Ni3PdCd8 (Pm-3m) (fixed Ni3PdIn8 cell) was studied in PBEsol, where its lowest zone-centre optic mode frequency (negative when imaginary) equals 71.54 cm-1.
ordered Hg0.25Zn0.75Se0.75Te0.25 (Pmm2) was studied in PET-OMAD-S (machine-learned potential), where its bulk elastic modulus equals 56 GPa.
Within r2SCAN, ordered ZnSn0.5Ge0.5As2 (I-4) is found to have a lowest zone-centre optic mode frequency (negative when imaginary) of 69.81 cm-1, an average lattice thermal conductivity at room temperature of 15.71 W/(m·K), a lattice thermal conductivity κ⊥ (normal to c) at room temperature of 15.44 W/(m·K), a c-axis phonon thermal conductivity κph at room temperature of 16.24 W/(m·K) and a Tr(κL)/3 at room temperature with zero isotopic mass variance of 16.12 W/(m·K).
Within r²SCAN+SOC, Ru2CoAl4 (R-3m) (+1% uniaxial strain along [11-20]) is found to have an electronic density of states near the Fermi level (within about 0.2 eV) of 0.491 states/eV per atom.
beta-TaNO (+1.6% equibiaxial strain in (010), other strain components zero) was studied in PBE0+SOC, where its theoretical direct gap Eg,dir equals 4.048 eV. When unstrained TaNO (P21/c) is measured, the smallest direct gap is 2.67 eV (powder, optical).
NdTaSbO (P4/nmm) was studied in SevenNet-l3i5 (machine-learned potential), where its arithmetic mean of the Voigt and Reuss shear moduli equals 24.22 GPa, its Young's modulus (Voigt–Reuss–Hill average) equals 67.03 GPa, its single-crystal elastic constant C11 equals 128.0 GPa, its single-crystal elastic constant C12 equals 117.9 GPa, its single-crystal elastic constant C13 equals 83.62 GPa and its single-crystal elastic constant C33 equals 92.31 GPa.
Within HSE06, Ca6ZrSe8 (Fm-3m) ((111) in-plane biaxial strain of +1.2%) is found to have a theoretical direct gap Eg,dir of 2.522 eV.
VNiC (P-62m) was studied in PBEsol, where its aggregate shear-wave velocity VS equals 4.319 km s⁻¹ and its θD^el equals 694.9 K.
BaMg3La2 (P4/mmm) was studied in PBEsol, where its mean atomic volume equals 32.6 A^3/atom.
WTlOBr4 (C2/m) was studied in optB88-vdW (remark: doubtful: it includes the strain energy of another functional's geometry), where its formation energy from the elements equals -1.22 eV atom⁻¹.
Ag2HgSiSe3Te (Cm) was studied in r²SCAN+rVV10, where its theoretical band gap Eg equals 0.21 eV.
Within PBEsol, ZnPt2In (Pmm2) is found to have a cell parameter a of 2.882 angstrom, a lattice parameter b of 4.603 angstrom, a c lattice constant of 4.761 angstrom, a density of 14.99 g/cm³ and an average distance from each atom to its closest neighbor of 2.726 angstrom.
Within LAK, Ag2CuIn (F-43m) (remark: doubtful: it includes the strain energy of another functional's geometry) is found to have a formation energy from the elements of 0.10 eV atom⁻¹.
Within HSE06, Cu2Si (Fm-3m) is found to have an electronic density of states near the Fermi level (within about 0.2 eV) of 0.309 states/eV per atom and an average vF of 12.83 10⁵ m/s.
Within PBEsol, RhPt2Zn4 (I4/mmm) is found to have a ρ(300 K) of 8.4 μΩ-cm.
Within PBEsol, BaRhAg2 (R-3m) is found to have a θD^el of 191.7 K.
Within LDA+U, ordered Ba0.5Sr0.5WO4 (I-4m2) is found to have a static εr of 6.9.
Within rigid-ion Morse (force field), Li2O (Pnma) is found to have a mean atomic volume of 7.8 A^3/atom. As measured, Li2O (Fm-3m) has a volume of 8.19 Å³/atom (diffraction).
Within PBEsol, Na2Ba2BiSb (P-4m2) is found to have a CBM effective mass of 0.18 m₀.
Within PBEsol, HfIr4Al3 (P4/mmm) is found to have an electronic density of states near the Fermi level (within about 0.2 eV) of 0.238 states/eV per atom, an arithmetic mean of the Voigt and Reuss shear moduli of 109.0 GPa, a Young's modulus (Voigt–Reuss–Hill average) of 284.0 GPa, a single-crystal elastic constant C11 of 365.9 GPa, a single-crystal elastic constant C12 of 164.4 GPa and a single-crystal elastic constant C13 of 192.7 GPa.
Within r²SCANh+SOC, wurtzite CdTe ((11-20) in-plane biaxial strain of +3%) is found to have a mean atomic volume of 36.2 A^3/atom. As measured, unstrained CdTe (F-43m) has a volume of 34.01 Å³/atom (diffraction).
CaMg3As2N6 (P1) was studied in r²SCAN+D4 (remark: doubtful: it includes the strain energy of another functional's geometry), where its enthalpy of mixing ΔH_mix from the Cmc21 end members Mg2AsN3 and Ca2AsN3 equals 15.84 meV atom⁻¹.
NaBrF2 (P63/mmc) (under uniaxial strain of -1% in the [0001] direction) was studied in r2SCAN, where its static εr equals 6.2.
Within HSE12s+SOC, Ti3Ru (P4/mmm) is found to have a theoretical band gap Eg of 0.00 eV.